Computed values

compound	symmetry	expt.	theory	result
tolbachite (CuCl2)	-	a = 6.799, b = 3.294, c = 6.772 Å (monoclinic layered, 2.55 K, neutron powder diffraction, on the paper's own axes)	r²SCAN	a-axis length 6.983 Å; b-axis lattice constant 3.301 Å; c-axis lattice parameter 6.845 Å; angle between the a and c axes 119.57 °
α-BeH2	Ibam, no. 72	-	PBE, Reuss's bound, as under hydrostatic pressure	B0 21 GPa
CaMn2O4 marokite	-	-	r²SCAN	longitudinal acoustic velocity (vL) 6.94 km s⁻¹; vT 4.06 km s⁻¹; Debye temperature (ΘD) 601 K
trigonal Ce2O3	P-3m1, no. 164	band gap 2.4 eV	r2SCAN+D3	computed E_gap 0.41 eV